First-principles data

## chalcopyrite CdSiSb₂, (1 1 0) slab, 4.5 Å film
DFT-r2SCAN results
surface energy γ: 0.43 J m-2

## BaFeN₃ (P1̄), neutral vacant N site (site 1 of 3), 30-atom cell
mBEEF results
remark: doubtful
DOS near E_F (about ±0.4 eV): 0.274 states/eV per atom
spin polarization around the Fermi energy: 17.19 %
net magnetic moment of the simulation cell (spin only): 4.914 Bohr magnetons
maximum local spin moment: 1.917 Bohr magnetons

## Mg₂PdGa₃ (P6₃/mmc), Cd substitutional on Ga, 1 in 18
DFT-HSE06 results
substitutional energy: 0.44 eV

## Ba3Hf2VO9 (P-3m1), neutral Hf interstitial, 30-atom cell, from the pure elements
DFT-PBEsol results
remark: doubtful
defect formation enthalpy ΔH_f: 5.29 eV

## Rb₂OsO₄ (I4̄2m)
OFR2 results
cell volume per atom: 24.0 A^3/atom

## TaWMo₂P₄ (P3m1), (112̄0) slab, 6.4 Å film
DFT-HSE06 results
remark: doubtful: it includes the strain energy of another functional's geometry
surface energy γ: 2.69 J m-2

## alpha-germanium telluride (R3m), Rh substitutional on Ge, 1 in 16
DFT-r2SCAN results
a: 4.162 Å
lattice parameter c: 10.70 Å
mean distance between the dopant and its 6 nearest neighbours: 2.808 Å
change in average atomic volume: -4.771 %

## ScCu₂Al₃ (P6/mmm)
DFT-PBEsol results
C33: 235.6 GPa
C44: 82.73 GPa
Poisson's ratio (Voigt–Reuss–Hill average): 0.214

## NiAu₂Sn₄ (C2/m), (0 0 1) slab, 5.8 Å film
DFT-HSE06 results
remark: doubtful: it includes the strain energy of another functional's geometry
surface energy γ: 0.74 J m-2

## CrPtNi₆ (Fmmm)
PBEsol+DMFT results
maximum long-time d-shell magnetic moment in the paramagnetic phase: 3.339 Bohr magnetons
maximum short-time (τ = 0) d-shell moment: 3.650 Bohr magnetons

## Zr2Pd9Ge (P4/mmm), Sc substituting for Zr, 1 in 4
DFT-HSE06 results
remark: doubtful: the average over energy may be far from the value at the Fermi level itself, and can even change the other way
DOS near E_F (about ±0.4 eV): 0.142 states/eV per atom

## InGaSeTe (P3m1)
HSE06+D3 results
theoretical E_g (direct): 0.737 eV

## ordered TaW₀.₂Mo₀.₈ (P4/mmm), (1 1 0) slab, 4.5 Å film
HISS results
theoretical electronic band gap: 0.00 eV

## Rb₂PuO₂Cl₄ (C2/m), N substitutional on O, 25% N
DFT-r2SCAN results
net magnetic moment of the simulation cell (spin only): 3 Bohr magnetons
maximum local spin moment: 1.631 Bohr magnetons

## Pt₃Cu (R3̄m), (101̄0) slab, 6.3 Å film
DFT-r2SCAN results
E_vac − E_F: 5.55 eV

## Mn₂GeBr₆ (C2/m)
rVV10 results
lowest ω_opt(Γ) (< 0 if imaginary): 40.25 cm^-1

## BaV₂F₆ (P3̄1m), (112̄0) slab, 5.5 Å film
CHGNet 0.3.0 (machine-learned potential) results
remark: not the ground state
surface energy γ: 0.44 J m-2

## Hg₃STe₂ (Cmc2₁)
DFT-r2SCAN results
a: 13.49 Å
unit-cell edge length b: 7.740 Å
lattice parameter c: 7.369 Å
crystallographic density D_x: 7.676 g cm⁻³
avg. NN distance r_NN: 2.664 Å
minimum nearest-neighbour distance: 2.576 Å

## Nb2Cu (P4/nmm), (100) surface, 8.1 Å film
DFT-r2SCAN results
avg. NN distance r_NN: 2.604 Å
separation of the film's two opposite outermost atomic planes: 6.281 Å
minimum nearest-neighbour distance: 2.476 Å

## CdAs2 (I4122), Zn substituting for As, 1 in 16
DFT-r2SCAN results
a: 8.065 Å
lattice parameter c: 4.751 Å
mean distance between the dopant and its 4 nearest neighbours: 2.700 Å
change in average atomic volume: 1.238 %

## CaCrO3 (Pnma)
DFT-r2SCAN results
remark: not the ground state
DOS near E_F (about ±0.4 eV): 0.407 states/eV per atom
spin polarization around the Fermi energy: 100 %
maximum local spin moment: 1.812 Bohr magnetons
experimental value: ordered moment 1.2 μB (perovskite, for Cr, quoted experimental value)

## Cu3Ge (P63/mmc), neutral Ge vacancy, 24-atom cell
DFT-HSE06 results
DOS near E_F (about ±0.4 eV): 0.187 states/eV per atom

## cobalt (Co) (R3̄m), (0001) slab, 6.7 Å film
PET-OMat-S (machine-learned potential) results
surface energy γ: 2.19 J m-2
experimental value: Co (Fm-3m): mean surface energy 2.282 J/m² (high temperature, near melting point)

## PtAg₃ (Pm3̄m), Bi substitutional on Ag, 1 in 24
optB88-vdW results
DOS near E_F (about ±0.4 eV): 0.271 states/eV per atom